First-principles data

revPBE+D3(BJ) gives CsBe2BO3F2 in R32 (remark: doubtful: it includes the strain energy of another functional's geometry) a formation energy per atom of -2.8 eV per atom.
MACE-MPA-0 (machine-learned potential) predicts that Li3Co2TaO6 (lithium cobalt tantalum oxide) in C2/m, #12 (remark: without LO-TO splitting) has a highest-frequency Γ mode without LO–TO splitting of 660 cm-1.
MACE-MPA-0 (machine-learned potential) predicts that Ir2PtCuAl8 intermetallic in C222, #21 (uniaxial strain ε = +2.4% along [001]) has an energy relative to the unstrained structure of 5.100 meV per atom and a longitudinal stress in uniaxial tension (+) or compression (−) of 4.324 GPa.
PBE predicts that rhombohedral barium titanate (-1.2% isotropic strain within the (0001) plane) has a volume per atom of 13 A^3/atom. In the lab, unstrained BaTiO3 (R3m) shows a volume of 12.84 Å³/atom (diffraction).
r2SCAN gives ScLaB2O6 in R-3, #148 (uniaxial strain ε = -1.5% along [11-20]) (remark: doubtful) an electron effective mass m* of 5.05 m0.
HSE06@PBE predicts that an isolated sheet of BiSbSeTe2 has a computed min. direct gap of 1.720 eV.
PET-MAD-S 1.6 (machine-learned potential) predicts that Ta4CN in P312, #149 has a Voigt–Reuss–Hill shear modulus of 125.6 GPa, an isotropic Young's modulus in the Voigt–Reuss–Hill (VRH) scheme of 323.4 GPa, a c11 of 395.5 GPa, a c12 of 159.0 GPa, a c13 of 196.4 GPa and a c33 of 392.9 GPa.
r²SCAN+SOC predicts that TiMoCN in R3m has a computed band gap of 0.0 eV.